DFT-PBEsol gives NbO6Ti2 (#21) a crystal density of 2.505 g/cm^3, a mean nearest-neighbour distance of 1.836 angstrom, a unit cell dimension a of 5.785 angstrom, a lattice parameter b of 10.14 angstrom, a unit cell dimension c of 6.434 angstrom and a ⟨d_NN⟩ (Nb site, 4-fold coordination) of 1.859 angstrom. PW91 predicts that Si2CGe (Pm) (at 3 GPa) has a density of states N(E) averaged over approximately E_F ± 0.2 eV of 0.064 states/eV per atom. DFT-PBEsol predicts that AgTeTl (#62) has a calculated bandgap of 0.5 eV. DFT-PBEsol predicts that O8Si3Ti (#156) (uniaxial [1-100] strain of -1.2%) has a mean lateral strain ε_lat of 0.414 %. DFT-PBEsol gives Si2TaZr (#26) a formation enthalpy of -0.7 eV atom⁻¹. PBE+D3 gives alpha-quartz GeO2 (P3221) a calculated min. direct gap of 3.512 eV. Experimentally, GeO2 (P3221) has a band gap of 6.6 eV (hexagonal, quartz type). DFT (LDA) predicts that AlC2TaTi2 (#194) (biaxially strained by -3.6% in the (0001) plane, cell otherwise fixed) has a density of states N(E) averaged over approximately E_F ± 0.4 eV of 0.342 states/eV per atom. DFT (r2SCAN) gives LuO6Pb2V (#123) a unit cell dimension a of 4.127 angstrom, a unit cell dimension c of 7.940 angstrom, a crystal density of 9.039 g/cm^3 and a mean nearest-neighbour distance of 2.133 angstrom. MACE-MPA-0 (machine-learned potential) predicts that Hf5SnN6 (C2/m) (+1.2% biaxial strain in the (010) plane) has an E_strain of 2.413 meV/atom and a mean in-plane stress σ_∥ (positive = tensile) of 2.738 GPa. PET-MAD-S 1.6 (machine-learned potential) predicts that GaInO3 (#194) (+1.6% biaxial strain parallel to (0001)) has an average volume per atom of 12 A^3/atom. Experimentally, unstrained GaInO3 (P63/mmc) has a volume of 11.42 Å³/atom (diffraction). DFT (LDA) gives an ultrathin sheet of HfS2Se2Sn (remark: doubtful) a work function φ of 6.3 eV. DFT-PBEsol predicts that HgSe2Zn (#160) (+1% biaxial strain parallel to (0001)) has a unit cell dimension a of 4.191 angstrom, a unit cell dimension c of 20.38 angstrom, a crystal density of 6.815 g/cm^3, a mean nearest-neighbour distance of 2.503 angstrom, a minimum first-shell distance around Zn of 2.432 angstrom and a longest Zn bond length in the first coordination shell of 2.515 angstrom.